Computed values

Within hybrid DFT (HSE06), the CsNaHgF₆ (112̄0) surface (space group P312, No. 149) (d_slab = 5.9 Å) (remark: doubtful: this k-mesh is coarse for a metal) is found to have an electron affinity (EA) of 8.01 eV.
The (10-11) surface of Sc2Hf3N4 (space group P-3m1) (10.8 Å film) was studied in BEEF-vdW, where its density of states within about 0.2 eV of the Fermi energy equals 0.353 states/eV per atom.
A (010) film of Ir2Pt (about 12 Å thick, with Co for the outermost Ir) was studied in vdW-DF-cx, where its density of states within about 0.2 eV of the Fermi energy equals 1.458 states/eV per atom, its spin polarisation in the vicinity of the Fermi level equals -7.08 % and its largest single-site spin moment (m_max) equals 1.619 μB.
Within hybrid DFT (HSE06), Ta6Mo5Co (space group Immm) is found to have a density of states within about 0.4 eV of the Fermi energy of 0.473 states/eV per atom.
Within DFT (r2SCAN), Ag₂HgSnSSe₃ (space group Cm, No. 8) is found to have a unit-cell parameter a of 8.376 Å, a unit cell dimension b of 8.494 Å and a unit cell dimension c of 7.410 Å.
Within HISS, a (0001) film of Mg₂CuAl (roughly 13 angstroms thick, using the ordered phase's crystallographic axes, outermost magnesium atoms replaced by zinc) is found to have a workfunction of 3.95 eV.
Within DFT (r2SCAN), Ba₂CuZn (space group P6₃/mmc, No. 194) is found to have a unit-cell parameter a of 4.534 Å, a unit cell dimension c of 17.07 Å, a calculated density of 4.411 g/cm^3, a mean nearest-neighbour (NN) spacing of 2.993 Å and a closest atom–atom distance of 2.618 Å.
Within DFT (r2SCAN), Mo_Nb in TiNbCN (space group I4₁md, No. 109) (site fraction 1/8) is found to have a density of states within about 0.4 eV of the Fermi energy of 0.354 states/eV per atom.
Within EV93, In_Pt (next to 6 Se) in a sheet of Pt₂SSe₃ (site fraction 1/12) (remark: doubtful: the moment doesn't fit the electron count, so bands are partly filled on this k-mesh) is found to have a net spin magnetic moment per cell of 0.792 μB and a largest single-site spin moment (m_max) of 0.087 μB.
Within HISS, the GdFe₂B₂ (100) surface (space group I4/mmm, No. 139) (d_slab = 3.6 Å) is found to have a workfunction of 2.80 eV.
Within r²SCAN+D3(BJ)+SOC, Sr7H12Br2 (space group P-6) is found to have a calculated largest eigenvalue gap in the neighborhood of the Fermi level of 4.262 eV and a calculated ε(lowest unoccupied) − ε(highest occupied) of 4.262 eV.
The (112̄0) surface plane of LuScO₃ (lutetium scandate) (space group P6₃/mmc, No. 194) (d_slab = 5.3 Å) was studied in hybrid DFT (HSE06), where its calculated band-gap energy equals 3.88 eV.
Os₄SiGe₃ (space group R3, No. 146) was studied in hybrid DFT (HSE06), where its calculated density equals 14.62 g/cm^3, its mean nearest-neighbour (NN) spacing equals 2.411 Å, its unit-cell parameter a equals 6.899 Å, its unit cell dimension c equals 8.323 Å, its mean bond length at the Ge site for 4-fold coordination equals 2.459 Å and its mean bond length at the Si site for 4-fold coordination equals 2.408 Å.
Oᵢ⁰ in YAuSi (space group Pnma, No. 62) (24-atom supercell) was studied in DFT (PBEsol), where its max. displacement of host atoms equals 0.275 Å.
Within r²SCAN+rVV10, Ti_Lu in La₂YLuO₆ (space group P2₁/c, No. 14) (site fraction 1/4) is found to have a substitution energy of 1.85 eV.
As measured, undoped In2O3 (cubic bixbyite, Ia-3) has a band gap of 2.9 eV. Ru_In (site 1 of 2) in bixbyite indium oxide (space group Ia3̄, No. 206) (site fraction 1/16) was studied in DFT (PBEsol), where its calculated largest eigenvalue gap in the neighborhood of the Fermi level equals 1.240 eV and its calculated ε(lowest unoccupied) − ε(highest occupied) equals 0.000 eV.
Within PET-OMAD-S (machine-learned potential), Y₅InTe₄ (space group I4/m, No. 87) is found to have an E_f of -1.25 eV/atom.
Hf_Ta⁰ (site 2 of 5) in HfTa₇C₈ (space group P2/m, No. 10) (32-atom simulation cell, with respect to the elemental phases) was studied in DFT (PBEsol), where its formation energy equals -0.81 eV.
Cl_S (site 2 of 3) in P₂S₅ (phosphorus pentasulfide) (space group C2/c, No. 15) (site fraction 1/40) was studied in DD-r²SCANH, where its calculated largest eigenvalue gap in the neighborhood of the Fermi level equals 2.247 eV, its calculated ε(lowest unoccupied) − ε(highest occupied) equals 2.247 eV, its net spin magnetic moment per cell equals 1 μB and its largest single-site spin moment (m_max) equals 0.234 μB.
Within TPSS, Sr2Ag2ZrS5 (space group C2/m) (remark: doubtful: it includes the strain energy of another functional's geometry) is found to have an E_f of -1.38 eV/atom.
Within DFT (PBEsol), B_C in Mo₂AlC (space group R3m, No. 160) (14.3% B substitution) is found to have a density of states within about 0.4 eV of the Fermi energy of 0.553 states/eV per atom.
Co₇Cu₃ (space group Amm2, No. 38) was studied in DFT (PBEsol), where its cell volume per atom equals 10.6 Å3/atom.
Within SevenNet-0 (machine-learned potential), Mg₂Sc₂Pt₃ (space group R3̄m, No. 166) is found to have a B0 of 94 GPa.
Cd2Hg2ZnS5 (space group Cm) was studied in DFT (r2SCAN), where its effective mass of electrons equals 0.11 m₀.
Within DFT (PBEsol), the (100) surface of Pr2O2Te (space group I4/mmm) (5.9 Å film) is found to have a mean nearest-neighbour (NN) spacing of 2.429 Å, a distance between the top and bottom atomic planes of the slab of 3.929 Å and a closest atom–atom distance of 2.169 Å.
Within BEEF-vdW, the Ga₅NAs₄ (100) surface (space group Imm2, No. 44) (d_slab = 7.7 Å) (remark: doubtful: it includes the strain energy of another functional's geometry) is found to have a specific surface energy of 0.48 J m⁻².
Cr_Mn⁰ in MnCr₂Se₄ (space group P1̄, No. 2) (28-atom supercell) was studied in DFT (PBEsol), where its mean outward displacement of first-shell atoms from the defect site equals -0.027 Å and its max. displacement of host atoms equals 0.041 Å.
A sheet of Sb4SSeTe4 (space group Cm) (2 layers) was studied in DFT-LDA (remark: doubtful), where its electron affinity (EA) equals 4.37 eV.
Within r²SCAN+SOC, the ZrRh₃Zn₂ (101̄0) surface (space group P3̄m1, No. 164) (d_slab = 11.3 Å) (remark: doubtful: it includes the strain energy of another functional's geometry) is found to have a specific surface energy of 2.15 J m⁻².
Se_Mo⁰ (next to 6 S) in WMo₃S₄Se₄ (space group P6̄m2, No. 187) (36-atom supercell) was studied in r²SCAN+D3(BJ), where its calculated ε(lowest unoccupied) − ε(highest occupied) equals 0.000 eV.
Y₇Ni₂Se₂ (space group Imm2, No. 44) was studied in PET-OMat-S (machine-learned potential), where its E_f equals -0.81 eV/atom.
Within LDA+U, a neutral O vacancy (site 3 of 4) in MgNiP2O7 (space group C2) (33-atom cell) is found to have a net spin magnetic moment per cell of 6 μB and a largest single-site spin moment (m_max) of 1.781 μB.